Task: estimate the r²SCAN result for CuTi15C6N10 (Im-3m) (spin polarization neglected).
Answer: mean atomic volume 9.7 Å³ per atom

Q: What does r²SCAN give for NdTaO4 (P2_1/c)?
A: The clamped-ion dielectric permittivity ε(∞) is 4.66, the lowest zone-center optical phonon frequency is 47 cm-1, the highest zone-centre phonon wavenumber with the longitudinal-optical (LO) correction is 862 cm-1 and the mean wavenumber of the polar vibrational modes is 125 cm-1.
Experiment gives NdTaO4 (M-type fergusonite, I2/a, C2/c) an electronic permittivity of 4.57 (ceramic, 300 K, infrared reflectivity fit).

Task: estimate the PBEsol result for Y5NiBi2 (Pnma).
Answer: calculated band gap 0.00 eV

Task: estimate the HSE06 result for CuTaO3 (R-3).
Answer: calculated minimum direct band gap 2.98 eV
Measurements on CuTaO3 (R-3c) find a band gap of 2.23 eV (powder, diffuse reflectance).

Q: What does r²SCAN give for K2MnPt9Si5 (C2)?
A: The shear modulus is 36 GPa and the Young's modulus is 98 GPa.

Task: estimate the r²SCAN result for Y5Ni2Sn (I4/mcm).
Answer: formation energy per atom -0.46 eV atom⁻¹

Q: What does r2SCAN+U give for spinel CoFe2O4 (Fd-3m)?
A: The formation energy per atom is -1.59 eV atom⁻¹.
As measured, CoFe2O4 (Fd-3m) has a formation enthalpy of -1088.7 kJ/mol (cubic, 298 K).

Task: estimate the r²SCAN result for Rb2CaHgF6 (R3).
Answer: formation energy per atom -2.90 eV atom⁻¹

Q: What does r2SCAN+rVV10 give for K3SbSe3S (R3c)?
A: The mean atomic volume is 30.7 Å³ per atom.

Task: estimate the r²SCAN result for a neutral vacancy on the nitrogen sublattice in ScNiBN (P4/nmm) (N-rich conditions).
Answer: defect formation enthalpy ΔHf 3.33 eV

Q: What does r²SCAN give for Cu3Ti-type Cu3Sn(2 1 1)?
A: The work function φ is 4.61 eV.

Q: What does r2SCAN+D4 give for Y3Bi2I2 (R-3m)?
A: The calculated band gap is 0.00 eV.

Q: What does r²SCAN give for the (1-10) surface of La8PtTa6MoO32 (P1)?
A: The surface energy is 1.21 J m-2.

Task: estimate the a learned potential (on structures that it relaxed and DFT didn't) result for Na2DyTcO6 (P2_1/c) (ion: H, by: interstitial, directions: 3).
Answer: energy barrier for interstitial hydrogen migration in three dimensions from a machine-learned interatomic potential 0.45 eV

Q: What does r2SCAN+rVV10 give for In3PS3 (Pmn21)?
A: The incompressibility is 33 GPa.

Task: estimate the r2SCAN+rVV10 result for Ac2Th (I4/mmm).
Answer: incompressibility 32 GPa

Task: estimate the r²SCAN result for antipolar orthorhombic ZrO2.
Answer: shear modulus 95 GPa and Young's modulus 247 GPa
Experiment gives ZrO2 (monoclinic, P21/c) a shear modulus of 96.5 GPa. Experiment gives ZrO2 (phase not stated) a Young's modulus of 190 GPa (298 K).

Task: estimate the r2SCAN+U result for LiNd3CuHf(SO4)4(TeO3)4 (P1).
Answer: incompressibility 41 GPa

Task: estimate the r²SCAN result for YPd (Pnma).
Answer: formation energy per atom -0.92 eV atom⁻¹
In the lab, YPd (phase not stated) shows a formation enthalpy of -190 kJ/mol (298 K, high temperature calorimetry).

Task: estimate the r2SCAN+rVV10 result for hexagonal La2O3 (P-3m1).
Answer: shear modulus 45.6 GPa and Young's modulus 122 GPa

Task: estimate the HSE06 result for B3Se2S (P-3m1).
Answer: calculated band gap 2.48 eV

Q: What does r²SCAN give for NiAl6TiO12 (R-3)?
A: The mass per unit volume is 4.30 g/cm³, the signed distance to the hull of all other phases (positive above) is 40 meV atom⁻¹ and the E_coh is 6.31 eV atom⁻¹.

Task: estimate the an estimate of Ce³⁺'s light (r2SCAN+U ΔSCF and a learned potential's force constants, scaled to measurement) result for LiYGaPN4 (I-4).
Answer: estimated Ce³⁺ 5d–4f photoluminescence (PL) energy 2.68 eV

Task: estimate the r2SCAN+rVV10 result for CaAs2 (P2_1/m).
Answer: mean atomic volume 22.7 Å³ per atom